DFT results

- CrB-type ScSi (Cmcm): r²SCAN+rVV10 volume per atom 18 Å³ per atom
- Sm3Au3Sb4 (I-43d): r²SCAN+rVV10 volume per atom 25 Å³ per atom
- GaHf3N2 (P6_3/mmc, hexagonal): DFT (r2SCAN) volume per atom 14 Å³ per atom
- V3C2 (Cmcm, orthorhombic): r²SCAN+rVV10 volume per atom 10 Å³ per atom
- Sm2Ir2Cd (Immm): DFT (r2SCAN) volume per atom 22 Å³ per atom
- Pd13Te2 (P-1): DFT (r2SCAN) volume per atom 16 Å³ per atom
- RbLiS2O7 (P-1): DFT (r2SCAN) volume per atom 14 Å³ per atom
- ZnFeB4C16N16 (P-3m1, trigonal): r²SCAN+rVV10 volume per atom 14 Å³ per atom
- Y6RhAg5 (Cmmm): DFT (r2SCAN) volume per atom 23 Å³ per atom
- Ni6AlSi (P4/mmm, tetragonal): OFR2 volume per atom 11 Å³ per atom
- Zn4(P2S6)3 (C2/m): HSE06+D3 volume per atom 22 Å³ per atom [measured: volume 22.62 Å³/atom (diffraction)]
- Ni15PdAl4 (P4/mmm, tetragonal): DFT (r2SCAN) volume per atom 11 Å³ per atom
- ThPt2Si2 (P4/nmm, tetragonal): DFT (r2SCAN) volume per atom 18 Å³ per atom
- KPtSn2 (Cmcm, orthorhombic): DFT (r2SCAN) volume per atom 27 Å³ per atom
- Ca2SiO4 (Imma): r²SCAN+rVV10 volume per atom 12 Å³ per atom [measured: Ca2SiO4 (P21/c): volume 12.36 Å³/atom (diffraction)]
- In28Ga3SbO48 (P-1, triclinic): DFT (r2SCAN) volume per atom 13 Å³ per atom
- Ba15FeP48 (P1, triclinic): r²SCANh volume per atom 25 Å³ per atom
- Cu24Ta7NbSe32 (P-43m, cubic): r²SCANh volume per atom 23 Å³ per atom
- Hf2FeSi2 (C2/m, monoclinic): r²SCAN+rVV10 volume per atom 16 Å³ per atom
- Hf4ZrC5 (I4/m, tetragonal): DFT (r2SCAN) volume per atom 13 Å³ per atom
- Tm7Ta8MoC16 (P-1, triclinic): DFT (r2SCAN) volume per atom 12 Å³ per atom
- Na3AlTe3 (P2_1/c, monoclinic): r²SCAN+rVV10 volume per atom 31 Å³ per atom [measured: volume 31.50 Å³/atom (diffraction)]
- V4SiSe4S4 (I-4m2, tetragonal): r²SCAN+rVV10 volume per atom 19 Å³ per atom
- Ce3In (Pm-3m, cubic): r²SCAN+rVV10 volume per atom 28 Å³ per atom
- Ge4TeSe3 (R3m, rhombohedral): r²SCAN+rVV10 volume per atom 24 Å³ per atom
- spinel CuTi2S4 (Fd-3m): DFT-PBEsol volume per atom 17 Å³ per atom [measured: volume 17.89 Å³/atom (293 K, diffraction)]
- BaHg2Bi (Fm-3m): r²SCAN+rVV10 volume per atom 30 Å³ per atom
- Cu4Al7GeO16 (P2/m, monoclinic): r²SCAN+U volume per atom 10 Å³ per atom
- Fe11Ti5O24 (P1, triclinic): DFT (r2SCAN) volume per atom 10 Å³ per atom
- Pt2AuH2 (I4/mmm, tetragonal): DFT (r2SCAN) volume per atom 11 Å³ per atom
- β-potassium bismuth sulfide: r²SCAN+rVV10 volume per atom 27 Å³ per atom [measured: volume 27.18 Å³/atom (293 K, diffraction)]
- BaCaBi (I4/mmm, tetragonal): r²SCAN+rVV10 volume per atom 37 Å³ per atom